Task: estimate the DFT-r2SCAN result for cubic ScPt3B (Pm-3m).
Answer: average volume per atom 15.2 A^3/atom

Task: estimate the DFT-PBE result for orthorhombic ordered Sc0.75In0.25N (Cmmm).
Answer: average volume per atom 11.9 A^3/atom

Q: What does DFT-r2SCAN give for Lu2Si2O7 (Fd-3m) (-0.5% uniaxial strain along [110])?
A: The average volume per atom is 9.8 A^3/atom.
When unstrained Lu2Si2O7 (C2/m) is measured, the volume is 12.51 Å³/atom (293 K, diffraction).

Q: What does DFT-PBE give for cubic ordered AlAs0.25P0.75 (P-43m)?
A: The average volume per atom is 21.5 A^3/atom.

Task: estimate the PET-OMat-S (machine-learned potential) result for hexagonal YMn3Nb3Ge6 (P6mm).
Answer: average volume per atom 16.8 A^3/atom

Task: estimate the MACE-MPA-0 (machine-learned potential) result for chalcopyrite copper gallium diselenide.
Answer: average volume per atom 22.7 A^3/atom
Measurements on it find a volume of 21.76 Å³/atom (293 K, diffraction).

Q: What does DFT-PBEsol give for tetragonal Ba8Sb4OH2 (I4/mmm)?
A: The average volume per atom is 33.5 A^3/atom.

Task: estimate the PET-OMat-S (machine-learned potential) result for FeGeSi (Cmmm) (-3% biaxial strain in the (001) plane).
Answer: average volume per atom 12.9 A^3/atom

Q: What does DFT-r2SCAN give for CrB-type HfAl (Cmcm) (at 15 GPa)?
A: The average volume per atom is 17.0 A^3/atom.

Task: estimate the DFT (LDA) result for monoclinic Cu4AuAgSn4 (Pm).
Answer: average volume per atom 17.6 A^3/atom

Q: What does PET-OMat-S (machine-learned potential) give for monoclinic ordered Ta0.5Nb0.5C (C2/m) (uniaxially strained by -0.8% along [001])?
A: The average volume per atom is 11.3 A^3/atom.

Task: estimate the rev-vdW-DF2 result for trigonal NbWSe4 (P-3m1).
Answer: average volume per atom 21.3 A^3/atom

Task: estimate the PET-OMat-S (machine-learned potential) result for MoWO5 (Amm2).
Answer: average volume per atom 14.1 A^3/atom

Q: What does DFT-r2SCAN give for cubic GeC7 (P-43m) (-0.5% biaxial strain parallel to (001))?
A: The average volume per atom is 7.1 A^3/atom.

Q: What does DFT-PBEsol give for rhombohedral CoPt2Cu2 (R3m)?
A: The average volume per atom is 12.9 A^3/atom.

Q: What does DFT-PBEsol give for tetragonal MgPbBi2 (P4/mmm) (-2.4% biaxial strain parallel to (001))?
A: The average volume per atom is 27.6 A^3/atom.

Task: estimate the DFT-PBEsol result for tetragonal ordered Mg0.5Cd0.5O (P4/mmm).
Answer: average volume per atom 11.6 A^3/atom

Q: What does DFT-PBEsol give for Nb2CIn MAX phase?
A: The average volume per atom is 15.5 A^3/atom.

Task: estimate the PW91 result for trigonal ordered In0.5Ga0.5P (P3m1).
Answer: average volume per atom 23.6 A^3/atom

Task: estimate the PET-MAD-S 1.6 (machine-learned potential) result for B1 indium nitride.
Answer: average volume per atom 12.6 A^3/atom
In the lab, InN (P63mc) shows a volume of 15.39 Å³/atom (diffraction).

Q: What does DFT-PBE give for cubic NiPdRh4S8 (F-43m) (+1.2% biaxial strain parallel to (001))?
A: The average volume per atom is 17.2 A^3/atom.

Q: What does rev-vdW-DF2 give for trigonal Ge2ScGaS5 (P3m1) (external pressure of 4 GPa)?
A: The average volume per atom is 18.6 A^3/atom.

Task: estimate the DFT-PBE result for cubic PbVS3 (Pm-3m).
Answer: average volume per atom 20.5 A^3/atom

Q: What does PET-OMat-S (machine-learned potential) give for HgZnSe2 (P3m1)?
A: The average volume per atom is 27.1 A^3/atom.

Task: estimate the CHGNet 0.3.0 (machine-learned potential) result for rhombohedral AgBiSeTe (R3m) (-1.2% biaxial strain parallel to (11-20)).
Answer: average volume per atom 32.0 A^3/atom

Task: estimate the MACE-MPA-0 (machine-learned potential) result for tetragonal ScBa2TaO6 (P4/mmm) (P4/mmm ordering, 67% unlike pairs).
Answer: average volume per atom 14.4 A^3/atom

Q: What does DFT (LDA) give for tetragonal BaNbAg2Sb4 (P4mm)?
A: The average volume per atom is 24.2 A^3/atom.

Task: estimate the rev-vdW-DF2 result for orthorhombic InB2N3 (Fmm2).
Answer: average volume per atom 11.0 A^3/atom

Q: What does PET-OMAD-S (machine-learned potential) give for Pb2SSe (P4/mmm)?
A: The average volume per atom is 27.1 A^3/atom.

Q: What does DFT-PBEsol give for monoclinic Na2AgAl3O6 (C2/c)?
A: The average volume per atom is 9.9 A^3/atom.

Q: What does PET-OMat-S (machine-learned potential) give for monoclinic ordered Hf0.25Ti0.75Si (Pm) (+1% biaxial strain parallel to (001))?
A: The average volume per atom is 15.7 A^3/atom.

Task: estimate the PET-OMAD-S (machine-learned potential) result for monoclinic PbCdS2O6 (Pm) (+0.75% biaxial strain parallel to (001)).
Answer: average volume per atom 13.6 A^3/atom